cubic Fe3Ga [Pm-3n] by GGA-PBE -> cell volume per atom 12.2 Å³/atom [experimental value: Fe3Ga (Pm-3m): volume 12.45 Å³/atom (diffraction)]
monoclinic KMnSbF6 [C2/m] by r2SCAN+rVV10 -> theoretical band gap E_g 3.21 eV
UCo2P2 [I4/mmm], substrate: Si(001) by r²SCAN -> in-plane strain for the best simple epitaxial match to the silicon (001) substrate 0.2 %, lattice mismatch strain on Si(001) (best symmetry-preserving match) 0.2 %, misfit strain for the best simple symmetry-preserving match to Si(001) 0.2 %, smallest commensurate supercell area on Si(001) with at most 2% strain 15 Å²
orthorhombic LuPtIn2 [Cmcm] by r²SCAN -> ΔH_f -0.81 eV atom⁻¹